Simulation summary

| compound | space group | case | method | volume [Å³/atom] | measured |
|---|---|---|---|---|---|
| GaP | #194 | - | rev-vdW-DF2 | 25 | GaP (F-43m): volume = 20.24 Å³/atom (diffraction) |
| BaTiO3 | P63/mmc | - | SevenNet-l3i5 (machine-learned potential) | 15 | BaTiO3 (R3m): volume = 12.83 Å³/atom (diffraction) |
| HfZrTiN3 | #12 | - | PBEsol | 11 | - |
| ordered In0.25Ga0.75P | #160 | (0001)-plane biaxial strain: +3% | PBEsol | 22 | - |
| Pb3HfNb2O9 | #65 | (001)-plane biaxial strain: -1.2% | PBEsol | 13 | - |
| WZ InP | - | under uniaxial strain of +4.5% in the [0001] direction | PBE | 27 | unstrained InP (F-43m): volume = 25.41 Å³/atom (diffraction) |
| SiC | P3m1 | - | PBE | 11 | SiC (R3m): volume = 10.35 Å³/atom (diffraction) |
| In2Ga2SiO8 | #12 | - | PBE | 12 | - |